First-principles data

## spinel CdCr2S4 [Fd-3m]
vdW-DF3-opt2 results
volume: 19 Å³ per atom
observed: volume 19.05 Å³/atom (diffraction)

## CsCl-type YCu
r2SCAN+D4 results
volume: 21 Å³ per atom

## Ba2SmInSe5 [Cmc21, #36]
SCAN results
volume: 31 Å³ per atom
observed: volume 29.67 Å³/atom (153 K, diffraction)

## Re3B [Cmcm, #63]
GGA-PBE results
volume: 13 Å³ per atom
observed: volume 12.21 Å³/atom (diffraction)